First-principles data

tetragonal VRuGa (I4mm, tetragonal) | HSE03 | theoretical electronic band gap: 0.0 eV
Cs2PbS2O8 (R-3m) | r2SCAN meta-GGA | hole eff. mass (directional harmonic avg.): 2.859 m₀ | maximum phonon frequency at Γ (simulation cell): 1158 cm-1
tetragonal ZnMoO4 (I41/a, tetragonal), at 8 GPa | PBEsol+U (remark: doubtful: it relaxed to a cell whose proportions differ from the given one's by over 8%) | volume per atom: 9 Å³/atom [observed: ZnMoO4 (P-1) at ambient pressure: volume 14.27 Å³/atom (diffraction)]
monoclinic LaNbO4, +2% equibiaxial strain in (010) | r2SCAN meta-GGA (remark: without LO-TO splitting) | highest-frequency Γ mode without LO–TO splitting: 794 cm-1 [observed: LaNbO4 (C2/c): highest zone-centre phonon 803 cm⁻¹ (at room temperature, by Raman spectroscopy, on a polycrystal)]